When kesterite Cu₂BeSnSe₄ is calculated with DFT-r2SCAN, the phononic thermal conductivity κph parallel to the crystallographic a axis at 300 K from the BTE at the r2SCAN level is 6.25 W/m·K, the phonon thermal conductivity along b at 300 K from r²SCAN Boltzmann transport calculations is 6.25 W/m·K, the c-axis κ_lat at 300 K from first-principles Boltzmann transport (r²SCAN) is 6.44 W/m·K, the phonon mean free path at which the normalized cumulative κL reaches 0.5 (BTE with r2SCAN, T = 300 K) is 111.5 nm, the isotopically pure average lattice thermal conductivity at 300 K (r2SCAN, BTE) is 6.40 W/m·K and the relative weight of four-phonon processes in the scattering of heat-conducting phonons at 300 K (r2SCAN Boltzmann transport) is 13.6 %.

We ran r2SCAN+rVV10 on orthorhombic Li₂CdGeS₄ (Pmn2₁, #31) and found that its phononic thermal conductivity κph parallel to the crystallographic a axis at 300 K from the BTE at the r2SCAN level is 6.16 W/m·K, its phonon thermal conductivity along b at 300 K from r²SCAN Boltzmann transport calculations is 3.31 W/m·K, its c-axis κ_lat at 300 K from first-principles Boltzmann transport (r²SCAN) is 4.83 W/m·K, its phonon mean free path at which the normalized cumulative κL reaches 0.5 (BTE with r2SCAN, T = 300 K) is 110.3 nm, its isotopically pure average lattice thermal conductivity at 300 K (r2SCAN, BTE) is 4.88 W/m·K and its relative weight of four-phonon processes in the scattering of heat-conducting phonons at 300 K (r2SCAN Boltzmann transport) is 11.0 %.

When tetragonal AgIn₂SbTe₂ (I4̄m2, #119) is calculated with r2SCAN+rVV10, the phononic thermal conductivity κph parallel to the crystallographic a axis at 300 K from the BTE at the r2SCAN level is 2.50 W/m·K, the phonon thermal conductivity along b at 300 K from r²SCAN Boltzmann transport calculations is 2.50 W/m·K, the c-axis κ_lat at 300 K from first-principles Boltzmann transport (r²SCAN) is 1.55 W/m·K, the phonon mean free path at which the normalized cumulative κL reaches 0.5 (BTE with r2SCAN, T = 300 K) is 33.1 nm, the isotopically pure average lattice thermal conductivity at 300 K (r2SCAN, BTE) is 2.19 W/m·K and the relative weight of four-phonon processes in the scattering of heat-conducting phonons at 300 K (r2SCAN Boltzmann transport) is 31.5 %.

When cubic BaPo (Fm3̄m, #225) is calculated with DFT-r2SCAN, the phononic thermal conductivity κph parallel to the crystallographic a axis at 300 K from the BTE at the r2SCAN level is 5.59 W/m·K, the phonon thermal conductivity along b at 300 K from r²SCAN Boltzmann transport calculations is 5.59 W/m·K, the c-axis κ_lat at 300 K from first-principles Boltzmann transport (r²SCAN) is 5.59 W/m·K, the phonon mean free path at which the normalized cumulative κL reaches 0.5 (BTE with r2SCAN, T = 300 K) is 31.2 nm, the isotopically pure average lattice thermal conductivity at 300 K (r2SCAN, BTE) is 5.60 W/m·K and the relative weight of four-phonon processes in the scattering of heat-conducting phonons at 300 K (r2SCAN Boltzmann transport) is 18.7 %.

When In2SnTe (I-42d) is calculated with DFT-r2SCAN (remark: without scattering by electrons), the phononic thermal conductivity κph parallel to the crystallographic a axis at 300 K from the BTE at the r2SCAN level is 4.25 W/m·K, the phonon thermal conductivity along b at 300 K from r²SCAN Boltzmann transport calculations is 4.25 W/m·K, the c-axis κ_lat at 300 K from first-principles Boltzmann transport (r²SCAN) is 3.97 W/m·K, the isotopically pure average lattice thermal conductivity at 300 K (r2SCAN, BTE) is 4.19 W/m·K and the largest principal value of the r2SCAN BTE lattice thermal conductivity tensor at 300 K is 4.25 W/m·K.

When Cd4Te3Se (Pmm2) is calculated with r2SCAN+rVV10, the phononic thermal conductivity κph parallel to the crystallographic a axis at 300 K from the BTE at the r2SCAN level is 3.91 W/m·K, the phonon thermal conductivity along b at 300 K from r²SCAN Boltzmann transport calculations is 3.47 W/m·K, the c-axis κ_lat at 300 K from first-principles Boltzmann transport (r²SCAN) is 3.60 W/m·K, the phonon mean free path at which the normalized cumulative κL reaches 0.5 (BTE with r2SCAN, T = 300 K) is 126.5 nm, the isotopically pure average lattice thermal conductivity at 300 K (r2SCAN, BTE) is 3.69 W/m·K and the relative weight of four-phonon processes in the scattering of heat-conducting phonons at 300 K from r2SCAN with van der Waals interactions is 30.3 %.

When trigonal YTiSbO₆ (P312, #149) is calculated with DFT-r2SCAN, the phononic thermal conductivity κph parallel to the crystallographic a axis at 300 K from the BTE at the r2SCAN level is 9.42 W/m·K, the phonon thermal conductivity along b at 300 K from r²SCAN Boltzmann transport calculations is 9.42 W/m·K, the c-axis κ_lat at 300 K from first-principles Boltzmann transport (r²SCAN) is 7.43 W/m·K, the phonon mean free path at which the normalized cumulative κL reaches 0.5 (BTE with r2SCAN, T = 300 K) is 41.3 nm, the isotopically pure average lattice thermal conductivity at 300 K (r2SCAN, BTE) is 8.78 W/m·K and the relative weight of four-phonon processes in the scattering of heat-conducting phonons at 300 K (r2SCAN Boltzmann transport) is 3.4 %.

We ran DFT-r2SCAN on rhombohedral BaNb₂O₃(PO₄)₂ (R3̄c, #167) and found that its phononic thermal conductivity κph parallel to the crystallographic a axis at 300 K from the BTE at the r2SCAN level is 1.70 W/m·K, its phonon thermal conductivity along b at 300 K from r²SCAN Boltzmann transport calculations is 1.70 W/m·K, its c-axis κ_lat at 300 K from first-principles Boltzmann transport (r²SCAN) is 1.19 W/m·K, its phonon mean free path at which the normalized cumulative κL reaches 0.5 (BTE with r2SCAN, T = 300 K) is 3.8 nm, its isotopically pure average lattice thermal conductivity at 300 K (r2SCAN, BTE) is 1.54 W/m·K and its relative weight of four-phonon processes in the scattering of heat-conducting phonons at 300 K (r2SCAN Boltzmann transport) is 18.2 %.

We ran DFT-r2SCAN on YSiH (Cmcm) (remark: without scattering by electrons; metallic, and in good metals electrons carry most of the heat; the lattice part leaves out scattering by electrons, so may be too high) and found that its phononic thermal conductivity κph parallel to the crystallographic a axis at 300 K from the BTE at the r2SCAN level is 16.38 W/m·K, its phonon thermal conductivity along b at 300 K from r²SCAN Boltzmann transport calculations is 10.85 W/m·K, its c-axis κ_lat at 300 K from first-principles Boltzmann transport (r²SCAN) is 21.48 W/m·K, its isotopically pure average lattice thermal conductivity at 300 K (r2SCAN, BTE) is 16.35 W/m·K and its largest principal value of the r2SCAN BTE lattice thermal conductivity tensor at 300 K is 21.48 W/m·K.

We ran r2SCAN+rVV10 on chalcopyrite ZnSnP₂ and found that its phononic thermal conductivity κph parallel to the crystallographic a axis at 300 K from the BTE at the r2SCAN level is 39.87 W/m·K, its phonon thermal conductivity along b at 300 K from r²SCAN Boltzmann transport calculations is 39.87 W/m·K, its c-axis κ_lat at 300 K from first-principles Boltzmann transport (r²SCAN) is 41.11 W/m·K, its phonon mean free path at which the normalized cumulative κL reaches 0.5 (BTE with r2SCAN, T = 300 K) is 435.1 nm, its isotopically pure average lattice thermal conductivity at 300 K (r2SCAN, BTE) is 46.39 W/m·K and its relative weight of four-phonon processes in the scattering of heat-conducting phonons at 300 K (r2SCAN Boltzmann transport) is 15.8 %. As measured, it has a thermal conductivity of 4.2 W/(m K) (polycrystal, 300 K, flash thermal diffusivity).

When Mg4ZnSe5 (R3m) is calculated with DFT-r2SCAN, the phononic thermal conductivity κph parallel to the crystallographic a axis at 300 K from the BTE at the r2SCAN level is 15.53 W/m·K, the phonon thermal conductivity along b at 300 K from r²SCAN Boltzmann transport calculations is 15.53 W/m·K, the c-axis κ_lat at 300 K from first-principles Boltzmann transport (r²SCAN) is 11.01 W/m·K, the phonon mean free path at which the normalized cumulative κL reaches 0.5 (BTE with r2SCAN, T = 300 K) is 72.2 nm, the isotopically pure average lattice thermal conductivity at 300 K (r2SCAN, BTE) is 15.02 W/m·K and the relative weight of four-phonon processes in the scattering of heat-conducting phonons at 300 K (r2SCAN Boltzmann transport) is 14.7 %.

When tetragonal ordered Mg₀.₅Cd₀.₅Te (P4̄m2, #115) is calculated with r2SCAN+rVV10, the phononic thermal conductivity κph parallel to the crystallographic a axis at 300 K from the BTE at the r2SCAN level is 5.51 W/m·K, the phonon thermal conductivity along b at 300 K from r²SCAN Boltzmann transport calculations is 5.51 W/m·K, the c-axis κ_lat at 300 K from first-principles Boltzmann transport (r²SCAN) is 4.85 W/m·K, the phonon mean free path at which the normalized cumulative κL reaches 0.5 (BTE with r2SCAN, T = 300 K) is 110.6 nm, the isotopically pure average lattice thermal conductivity at 300 K (r2SCAN, BTE) is 5.40 W/m·K and the relative weight of four-phonon processes in the scattering of heat-conducting phonons at 300 K from r2SCAN with van der Waals interactions is 24 %.

When MgV2O5 (Cmcm) is calculated with DFT-r2SCAN (remark: without scattering by spins), the phononic thermal conductivity κph parallel to the crystallographic a axis at 300 K from the BTE at the r2SCAN level is 6.89 W/m·K, the phonon thermal conductivity along b at 300 K from r²SCAN Boltzmann transport calculations is 4.76 W/m·K, the c-axis κ_lat at 300 K from first-principles Boltzmann transport (r²SCAN) is 6.97 W/m·K, the isotopically pure average lattice thermal conductivity at 300 K (r2SCAN, BTE) is 6.22 W/m·K and the largest principal value of the r2SCAN BTE lattice thermal conductivity tensor at 300 K is 6.97 W/m·K.

When tetragonal Ag₆SiO₄(SO₄) (I4₁/amd, #141) is calculated with DFT-r2SCAN (remark: without scattering by electrons), the phononic thermal conductivity κph parallel to the crystallographic a axis at 300 K from the BTE at the r2SCAN level is 1.20 W/m·K, the phonon thermal conductivity along b at 300 K from r²SCAN Boltzmann transport calculations is 1.20 W/m·K, the c-axis κ_lat at 300 K from first-principles Boltzmann transport (r²SCAN) is 1.49 W/m·K, the isotopically pure average lattice thermal conductivity at 300 K (r2SCAN, BTE) is 1.30 W/m·K and the largest principal value of the r2SCAN BTE lattice thermal conductivity tensor at 300 K is 1.49 W/m·K.

When triclinic Bi₄Ta₂O₁₁ (P1̄, #2) is calculated with DFT-r2SCAN, the phononic thermal conductivity κph parallel to the crystallographic a axis at 300 K from the BTE at the r2SCAN level is 1.47 W/m·K, the phonon thermal conductivity along b at 300 K from r²SCAN Boltzmann transport calculations is 1.92 W/m·K, the c-axis κ_lat at 300 K from first-principles Boltzmann transport (r²SCAN) is 1.30 W/m·K, the phonon mean free path at which the normalized cumulative κL reaches 0.5 (BTE with r2SCAN, T = 300 K) is 11.8 nm, the isotopically pure average lattice thermal conductivity at 300 K (r2SCAN, BTE) is 1.56 W/m·K and the relative weight of four-phonon processes in the scattering of heat-conducting phonons at 300 K (r2SCAN Boltzmann transport) is 14.5 %.

When Zn5Se4S (R3m) is calculated with DFT-r2SCAN, the phononic thermal conductivity κph parallel to the crystallographic a axis at 300 K from the BTE at the r2SCAN level is 15.77 W/m·K, the phonon thermal conductivity along b at 300 K from r²SCAN Boltzmann transport calculations is 15.77 W/m·K, the c-axis κ_lat at 300 K from first-principles Boltzmann transport (r²SCAN) is 13.35 W/m·K, the phonon mean free path at which the normalized cumulative κL reaches 0.5 (BTE with r2SCAN, T = 300 K) is 220.0 nm, the isotopically pure average lattice thermal conductivity at 300 K (r2SCAN, BTE) is 15.59 W/m·K and the relative weight of four-phonon processes in the scattering of heat-conducting phonons at 300 K (r2SCAN Boltzmann transport) is 13.0 %.